Calculated properties

Compound	Symmetry	System	Method	Calculated VBM–CBM gap [eV]	measured
rhombohedral LiAgPb2Br6	R3	-	DFT (LDA)	2.73	-
monoclinic Sn3GeS4	Pm	on the lattice of Sn3GeSe4	hybrid DFT (HSE06)	1.87	Ge0.25Sn0.75S (Pnma): band gap = 1.27 eV (nanostructure, diffuse reflectance)
orthorhombic Ba4SeSH4	Cmmm	-	B1WC	3.21	-
monoclinic Ba2SrZnS4	P2/m	-	DD-r2SCANH	3.17	-